Simulation summary

With PBEsol, we obtain for SnCoNb in F-43m (+1.5% (001) biaxial strain, out-of-plane dimension fixed) a ΔE vs. the undeformed cell of 9.039 meV atom⁻¹ and an avg. in-plane stress (+ = tension) of 5.796 GPa.

Calculations on Ba2Pd4PAs3 in P4mm with PBE yield a formation energy per atom of -0.76 eV/atom.

With PBEsol, we obtain for Bi5Sb3Te12 in Pm a V/N of 32.8 Å3/atom.

With SCAN, we obtain for rock-salt HfC in Fm-3m a DOS near EF (about ±0.2 eV) of 0.122 states/eV per atom.

Calculations on FeMgF4 in Cmmm (-2.25% axial strain in the [001] direction) with PET-OMat-S (machine-learned potential) (remark: without LO-TO splitting) yield a highest Γ-point phonon frequency of 485 cm⁻¹.

Calculations on NbTaN2 in C2 with PBE yield a DOS near EF (about ±0.4 eV) of 0.090 states/eV per atom and an energy relative to the ordered Imm2 structure of -0.904 meV atom⁻¹.

With PBE, we obtain for Co8WTaTi2 in R3m (-1% isotropic strain within the (0001) plane) a V/N of 12.1 Å3/atom.

With LDA, we obtain for CaF2-type Ga2Pt a DOS near EF (about ±0.2 eV) of 0.372 states/eV per atom and an average band velocity magnitude at EF of 10.77 10⁵ m/s.

Calculations on Co2RhFe3 in Pmma with MACE-MPA-0 (machine-learned potential) yield a V/N of 12.4 Å3/atom.

Calculations on HfZr2TiN4 in Imm2 (+1.5% biaxial strain in the (001) plane) with PET-MAD-S 1.6 (machine-learned potential) yield a ΔE vs. the undeformed cell of 8.827 meV atom⁻¹ and an avg. in-plane stress (+ = tension) of 8.152 GPa.

With PBEsol, we obtain for VTi3Si8 in C222 (+1% isotropic strain within the (001) plane) a DOS near EF (about ±0.4 eV) of 0.340 states/eV per atom, a ΔE vs. the undeformed cell of 3.416 meV atom⁻¹ and an avg. in-plane stress (+ = tension) of 3.971 GPa.

Calculations on Zn3CaO4 in Amm2 with PBE yield a G_Hill of 26.08 GPa, a VRH Young's modulus of 71.99 GPa, a ν (Hill average) of 0.380, an isotropic aggregate VP of 5.551 km/s and a polycrystalline transverse sound velocity of 2.441 km/s.

With HSE06@PBE, we obtain for tetragonal SiS2 in I-42d a calculated Eg^dir of 4.428 eV.

With PBEsol, we obtain for AgGdGe in P-62m (+0.8% isotropic strain within the (0001) plane) a calculated VBM–CBM gap of 0.00 eV.

Calculations on a sheet of In3GaS4 (-0.5% biaxial strain in its plane) with r²SCAN yield an effective mass of electrons of 0.30 m₀.

Calculations on GaInSc2O6 in R3 with PBE yield a second-order elastic constant C13 of 108.9 GPa, a second-order elastic constant C33 of 240.9 GPa, a second-order elastic constant C44 of 67.81 GPa, a ν (Hill average) of 0.318, an isotropic aggregate VP of 7.122 km/s and a polycrystalline transverse sound velocity of 3.678 km/s.

With PET-OMat-S (machine-learned potential), we obtain for BiLiGe2O6 in P4/mmm (at a pressure of 9 GPa) a V/N of 10.4 Å3/atom.

With HSE06@PBE, we obtain for a nanosheet of PtSSe (+2.4% in-plane biaxial strain) a calculated VBM–CBM gap of 2.03 eV.

Calculations on Hf5SiN8 in I-4 with PBE0@PBE yield a calculated VBM–CBM gap of 3.37 eV.

Calculations on AlGaCu2O4 in P-3m1 with HSE06 yield a calculated Eg^dir of 3.924 eV.

With PBE, we obtain for a nanosheet of WSSe (+3.2% in-plane biaxial strain) a calculated Eg^dir of 1.343 eV.

In the lab, unstrained Mo4GaSe8 (F-43m) shows a volume of 20.26 Å³/atom (diffraction). Calculations on Mo4GaSe8 in F-43m (+1.6% biaxial strain in the (001) plane) with PBEsol yield a V/N of 20.3 Å3/atom.

Calculations on InScN2 in R-3m (+2.4% axial strain in the [1-100] direction) with PBE yield a calculated VBM–CBM gap of 1.79 eV.

With PET-OMat-S (machine-learned potential), we obtain for FeCo2Pd in Pmmm a bulk elastic modulus of 147 GPa.

Calculations on SnHfMn2O6 in R3 with LDA+U yield an effective mass of electrons of 0.35 m₀.

Calculations on hcp Pd with PBEsol yield a DOS near EF (about ±0.2 eV) of 2.437 states/eV per atom.

With r²SCAN, we obtain for Zn4Ni3Cu in I4/mmm (+0.8% isotropic strain within the (001) plane) a strain component in the direction normal to (001) of -1.185 %.

With PBE, we obtain for Ca3ZnF8 in Cmmm an effective mass of electrons of 0.62 m₀.

With LDA, we obtain for Cr5Te8 in C2/m (+1% isotropic strain within the (001) plane) a spin polarisation of the electronic states near the Fermi level of 16.72 %, a maximum site-projected spin moment of 2.625 μ_B, a ΔE vs. the undeformed cell of 1.521 meV atom⁻¹ and an avg. in-plane stress (+ = tension) of 1.081 GPa.

Calculations on Ir4InCuO8 in F-43m with MACE-MPA-0 (machine-learned potential) yield a formation energy per atom of -0.70 eV/atom.

When TaP (I41md) is measured, the highest zone-centre phonon is 411 cm⁻¹ (single crystal, Raman at room temperature). Calculations on TaP in I41md with PET-OMAD-S (machine-learned potential) (remark: without LO-TO splitting) yield a highest Γ-point phonon frequency of 394 cm⁻¹.

Calculations on PbCs2F6 in Fm-3m (at a pressure of 0.5 GPa) with r²SCAN yield an effective mass of electrons of 1.12 m₀.